Computed values

PET-OMAD-S (machine-learned potential) predicts that orthorhombic ordered AuTe₀.₅S₀.₅ (Cmc2₁) has a bulk modulus of 31 GPa. AM05 predicts that Ba3Zn2Sb4 (C2/m) has a cell volume per atom of 33 A^3/atom. GGA-PBEsol gives triclinic ordered BaTe₀.₅SeS₀.₅ (P1) a G_VRH of 11.20 GPa, an E_Hill of 30.26 GPa, a highest zone-center phonon frequency of the computed cell of 336.1 1/cm, a Poisson's ratio ν_H in the Hill approximation of 0.351, a longitudinal sound speed in the polycrystalline material of 3.128 km/s and a speed of sound (shear waves, polycrystal) of 1.499 km/s. r²SCAN predicts that ceria (CeO₂) ((110) plane strained biaxially by -1.5%) has a cell volume per atom of 13 A^3/atom. In the lab, unstrained CeO2 (Fm-3m) shows a volume of 13.19 Å³/atom (295 K, diffraction).